DFT results

| crystal | space group | system | observed | functional | remark | highest optical phonon frequency at Γ [1/cm] |
|---|---|---|---|---|---|---|
| lanthanum trihydride (LaH$_3$) | Fm-3m | - | - | MACE-MPA-0 (machine-learned potential) | without LO-TO splitting | 955 |
| α-tin | - | - | Sn (alpha-Sn, diamond structure, Fd-3m): highest zone-centre phonon = 197 cm⁻¹ (film, Raman spectroscopy) | PBE+D3(BJ) | without LO-TO splitting | 181 |
| B2 SiRu | - | - | - | GGA-PBEsol | without LO-TO splitting | 238 |
| wurtzite indium phosphide | P6$_3$mc | +6.75% [11-20]/[1-100] shear strain | unstrained InP (zinc blende, F-43m): highest zone-centre phonon = 302 cm⁻¹ (confocal micro-Raman) | GFN1-xTB (tight binding) | without LO-TO splitting | 337 |
| boron arsenide (BAs) | - | two-dimensional structure | - | r2SCAN meta-GGA | without LO-TO splitting | 836 |
| GaBP$_2$ | R3m | biaxial ε$_∥$ = -2%, (0001) plane | - | GGA-PBE | without LO-TO splitting | 714 |
| KScSn$_2$O$_6$ | P4/mmm | - | - | SevenNet-l3i5 (machine-learned potential) | without LO-TO splitting | 822 |
| CuPt-ordered GaAlAs2 | R3m | -3% uniaxial strain along [0001] | - | GGA-PBEsol | without LO-TO splitting | 372 |
| MgGeZn2O4 | P3m1 | - | - | GGA-PBE | without LO-TO splitting | 538 |
| lanthanum scandate (LaScO$_3$) | P3m1 | - | - | MACE-MPA-0 (machine-learned potential) | without LO-TO splitting | 560 |
| TlNaCl$_2$ | P4/mmm | - | - | PET-OMat-S (machine-learned potential) | without LO-TO splitting | 178 |
| hcp magnesium | P6$_3$/mmc | - | highest zone-centre phonon = 7.23 THz (hcp, 290 K, Γ3+ mode, from force-constant fit to measured phonon data) | CHGNet 0.3.0 (machine-learned potential) | without LO-TO splitting | 166 |
| ZrWSi$_2$ | P-6m2 | - | - | GGA-PBE | without LO-TO splitting | 450 |
| cobalt(II) selenide (CoSe) | P6$_3$/mmc | external pressure of 8 GPa | - | PET-OMat-S (machine-learned potential) | without LO-TO splitting | 266 |
| TaWS$_4$ | - | two-dimensional structure | - | GGA-PBE | without LO-TO splitting | 393 |
| rocksalt zirconium nitride | - | - | - | PET-OMAD-S (machine-learned potential) | without LO-TO splitting | 504 |